Ag2Al2Se3S [C2] was studied in HSE06, where its highest Γ-point phonon frequency without LO–TO splitting (HSE06) equals 420 1/cm, its absolute Raman efficiency of the dominant line in the 150 to 450 cm⁻¹ window at the HSE06 level equals 384.6 10⁻⁹ per cm and steradian, its sum of HSE06 scattering efficiencies of all Raman peaks from 150 to 450 cm⁻¹ excluding longitudinal optical phonons equals 819.9 10⁻⁹ per cm and steradian and its fraction of the full spectrum's integrated Raman intensity due to the strongest line from 150 to 450 cm⁻¹, calculated with HSE06 equals 33 %.
MgFeCrO₄ [Imma] was studied in HSE06, where its highest Γ-point phonon frequency without LO–TO splitting (HSE06) equals 681 1/cm, its IR intensity of the strongest mode (HSE06) equals 1061 km/mol per formula unit, its total IR intensity per unit volume (HSE06) equals 69.25 km/mol per Å³ and its relative contribution of the most intense peak to the total infrared intensity at the HSE06 level equals 21 %.
lead zirconate (PbZrO₃) [R3̄] was studied in HSE06+D3, where its highest Γ-point phonon frequency without LO–TO splitting (HSE06) equals 667 1/cm, its relative contribution of the most intense peak to the total infrared intensity at the HSE06 level equals 40 %, its IR intensity of the strongest mode (HSE06) equals 2434 km/mol per formula unit, its total IR intensity per unit volume (HSE06) equals 75.27 km/mol per Å³ and its wavenumber of the most intense infrared band calculated with HSE06 equals 381 1/cm.
lithium calcium silicate (Li₂CaSiO₄) [I4̄2m] was studied in HSE06, where its highest Γ-point phonon frequency without LO–TO splitting (HSE06) equals 895 1/cm, its IR intensity of the strongest mode (HSE06) equals 1509 km/mol per formula unit, its total IR intensity per unit volume (HSE06) equals 58.65 km/mol per Å³, its relative contribution of the most intense peak to the total infrared intensity at the HSE06 level equals 31 % and its wavenumber of the most intense infrared band calculated with HSE06 equals 895 1/cm.
antifluorite magnesium silicide was studied in HSE06, where its highest Γ-point phonon frequency without LO–TO splitting (HSE06) equals 282 1/cm, its IR intensity of the strongest mode (HSE06) equals 2251 km/mol per formula unit, its total IR intensity per unit volume (HSE06) equals 35.37 km/mol per Å³, its relative contribution of the most intense peak to the total infrared intensity at the HSE06 level equals 100 % and its wavenumber of the most intense infrared band calculated with HSE06 equals 282 1/cm. In the lab, it shows a highest zone-centre phonon of 267 cm⁻¹ (at 300 K).
SrCu₂(SeO₃)₂Cl₂ [P2₁] was studied in HSE06, where its highest Γ-point phonon frequency without LO–TO splitting (HSE06) equals 856 1/cm, its IR intensity of the strongest mode (HSE06) equals 1004 km/mol per formula unit, its total IR intensity per unit volume (HSE06) equals 27.07 km/mol per Å³ and its relative contribution of the most intense peak to the total infrared intensity at the HSE06 level equals 17 %.
GaAl₂Te₃ [C2/m] was studied in HSE06+D3, where its highest Γ-point phonon frequency without LO–TO splitting (HSE06) equals 436 1/cm, its relative contribution of the most intense peak to the total infrared intensity at the HSE06 level equals 37 %, its IR intensity of the strongest mode (HSE06) equals 372 km/mol per formula unit, its total IR intensity per unit volume (HSE06) equals 5.78 km/mol per Å³ and its wavenumber of the most intense infrared band calculated with HSE06 equals 271 1/cm.
Within HSE06, MgZrN₂ [I4₁/amd] is found to have a highest Γ-point phonon frequency without LO–TO splitting (HSE06) of 565 1/cm, a HSE06 differential Raman cross section per unit volume of the most intense peak above 50 cm⁻¹ of 1345.3 10⁻⁹ per cm and steradian, a sum of HSE06 scattering efficiencies of all Raman peaks above 50 cm⁻¹ excluding longitudinal optical phonons of 2392.3 10⁻⁹ per cm and steradian, a HSE06 area fraction of the strongest peak in the Raman spectrum of 56 % and a wavenumber of the most intense Raman band calculated with HSE06 of 541 1/cm.